Simulation summary

Task: estimate the HSE06+D3(BJ) result for NaInTe2 (space group I4/mcm).
Answer: calculated lowest direct bandgap 1.525 eV

Task: estimate the HSE06@PBE result for SnOsSe (space group Pmn2<sub>1</sub>).
Answer: calculated lowest direct bandgap 1.474 eV

Q: What does DFT-LDA give for Mg7CdO8 (space group P2/m) (on the lattice of Mg7ZnO8)?
A: The calculated lowest direct bandgap is 2.992 eV.

Q: What does HSE06 hybrid DFT give for double perovskite cesium silver indium bromide (space group Fm-3m)?
A: The calculated lowest direct bandgap is 1.326 eV.
In experiments on Cs2AgInBr6 (Fm-3m), the optical gap is 2.36 eV (powder, diffuse reflectance).

Task: estimate the TPSS result for Pb2TeS (space group P4/mmm) (remark: doubtful: the gap is so narrow that the bands may be crossed or inverted).
Answer: calculated lowest direct bandgap 0.117 eV

Q: What does HSE06@PBE give for GaKSiO<sub>4</sub> (space group P6<sub>3</sub>)?
A: The calculated lowest direct bandgap is 5.910 eV.

Task: estimate the DFT (PBEsol) result for w-boron nitride (uniaxially strained by +3% along [11-20]).
Answer: calculated lowest direct bandgap 7.769 eV
As measured, BN (hexagonal layered, P63/mmc) has a smallest direct gap of 6.36 eV (film, 300 K, photocurrent excitation spectroscopy).

Task: estimate the HSE06@PBE result for Al<sub>4</sub>Te<sub>2</sub>SeS (space group P3m1).
Answer: calculated lowest direct bandgap 1.911 eV

Task: estimate the r2SCAN meta-GGA result for YAgTi2O6 (space group Pmn21).
Answer: calculated lowest direct bandgap 1.762 eV

Task: estimate the r2SCANh result for rhombohedral barium titanate (ε<sub>biax</sub> = -2.4% in the (0001) plane).
Answer: calculated lowest direct bandgap 3.847 eV
In experiments on unstrained BaTiO3 (P4mm), the smallest direct gap is 3.05 eV (298 K, optical absorption).

Q: What does r2SCAN meta-GGA give for rubidium bromide (space group Pm-3m) (+4.5% [001]/[110] shear strain)?
A: The calculated lowest direct bandgap is 4.967 eV.
Experiment gives unstrained RbBr (rocksalt, Fm-3m) a band gap of 7.4 eV.

Q: What does GW (G0W0 from PBE) give for MgZnO2 (space group P3m1) (at 5 GPa)?
A: The calculated lowest direct bandgap is 3.590 eV.
Measurements on MgZnO2 (alloy, P63mc) find a band gap of 4.5 eV (film).